Computed values

Within SG4, Ca3AlN3 (P4/mmm) is found to have a density of states N(E) averaged over approximately EF ± 0.2 eV of 0.398 states/eV per atom.
Within hybrid DFT (HSE06), RhSn2 (Fm-3m) is found to have a K0 of 118 GPa.
Within hybrid DFT (HSE06), RbTlPdF3Br (Pm) is found to have an average bond length from Rb to its 6 closest atoms of 2.931 Å and an average bond length from Tl to its 6 closest atoms of 2.979 Å.
ordered Ga0.5Al0.5N (Pmmn) ((100) in-plane biaxial strain of -3%, no out-of-plane cell relaxation) was studied in hybrid DFT (HSE06), where its computed electronic band gap equals 3.93 eV.
Ti2MoRu (Fm-3m) was studied in PET-OMat-S (machine-learned potential) (remark: without LO-TO splitting), where its highest phonon wavenumber at q = 0 (without LO–TO splitting) equals 258 cm^-1.
Within DFT (r2SCAN), MgPb2Sn2Te5 (Imm2) is found to have a heat of formation of -0.49 eV/atom.
Within DFT (r2SCAN), ordered CaSe0.75Te0.25 (I4/mmm) is found to have a lowest zone-center optical phonon frequency (negative if imaginary) of 73.93 cm^-1, a mean electronic dielectric constant ε∞ of 5.296, an isotropically averaged refractive index n(λ → ∞) of 2.301 and a birefringence (ne − no) of 0.000.
Within LAK, WNbFe (Imma) is found to have a computed electronic band gap of 0.00 eV.
ordered Zn2Sn0.75Ge0.25O4 (Cm) was studied in hybrid DFT (HSE06), where its heat of formation equals -1.48 eV/atom.
Hf2NbSb (P4/mmm) was studied in PET-OMat-S (machine-learned potential), where its lowest zone-center optical phonon frequency (negative if imaginary) equals 94.21 cm^-1.
Within DFT-PBEsol, chalcopyrite MgSnAs2 is found to have a heat of formation of -0.27 eV/atom.
Within DFT-PBEsol, ordered ZnGa1.5Al0.5O4 (R-3m) is found to have a static dielectric constant ε0 of 10.7.
LaTi2Pd2 (Fmmm) was studied in mBEEF, where its density of states N(E) averaged over approximately EF ± 0.4 eV equals 0.969 states/eV per atom.
Hg4Se3Te (Pmm2) was studied in Stillinger-Weber (force field), where its K0 equals 49 GPa.
RhCuTe4 (P2/m) (-0.8% uniaxial strain along [100]) was studied in HSEsol, where its computed electronic band gap equals 0.00 eV.
Within DFT (r2SCAN), ordered NbGa0.5Al1.5 (R-3m) (fixed Hf2GaAl3 cell) (remark: without LO-TO splitting) is found to have a highest phonon wavenumber at q = 0 (without LO–TO splitting) of 485 cm^-1.
Within hybrid DFT (HSE06), Lu3ScIn4 (I4/mmm) is found to have a computed electronic band gap of 0.00 eV.
BaRu2BP (I4mm) was studied in DFT-PBEsol, where its K0 equals 95 GPa.
Ge2Pb7C (R3m) was studied in vdW-DF3-opt2, where its density of states N(E) averaged over approximately EF ± 0.2 eV equals 0.272 states/eV per atom.
Cs2Rb2TeHI (Imm2) was studied in rev-vdW-DF2, where its heat of formation equals -1.03 eV/atom.
In the lab, unstrained HfPdSn (F-43m) shows a volume of 20.83 Å³/atom (diffraction). half-Heusler HfPdSn (F-43m) ((111) in-plane biaxial strain of -2.4%) was studied in DFT-PBEsol, where its mean atomic volume equals 20.1 Å^3/atom.
Within hybrid DFT (HSE06), InGa3P4 (R3m) is found to have a mean atomic volume of 21.7 Å^3/atom.
NaLaHfO4 (P4/nmm) was studied in DD-PBE0, where its computed electronic band gap equals 5.81 eV.
Within DFT-PBEsol, Ba4O3 (P-43m) ((111) in-plane biaxial strain of +3.6%, no out-of-plane cell relaxation) (remark: without LO-TO splitting) is found to have a highest phonon wavenumber at q = 0 (without LO–TO splitting) of 308 cm^-1.
Within HSE06+D3(BJ), BiIn2ScTe6 (Cm) is found to have a heat of formation of -0.57 eV/atom.
CoMoN2 (P63/mmc) was studied in WC, where its computed electronic band gap equals 0.00 eV.
ordered Al0.5In1.5SSe2 (Cm) was studied in hybrid DFT (HSE06), where its computed electronic band gap equals 2.31 eV.
Within TASK, CdZnGeSe4 (I-4) (remark: doubtful) is found to have a directional harmonic mean hole mass ⟨1/mh*⟩⁻¹ of 0.437 m_0.
When In0.5Al0.5P (alloy, F-43m) is measured, the smallest direct gap is 2.69 eV (film, 5 K). Within hybrid DFT (HSE06), ordered In0.5Al0.5P (P-4m2) ((100) in-plane biaxial strain of +3%, no out-of-plane cell relaxation) is found to have a computed electronic band gap of 1.87 eV.
Within DFT (LDA), α-SnS (Pnma) (-3% biaxial strain in the (001) plane) is found to have a lowest zone-center optical phonon frequency (negative if imaginary) of 49.38 cm^-1.
Zr6Sn2O (Fm-3m) was studied in r2SCAN+rVV10, where its heat of formation equals -0.95 eV/atom.
Within mBEEF, SrCa4CdSe6 (C2/m) is found to have a mean atomic volume of 27.1 Å^3/atom.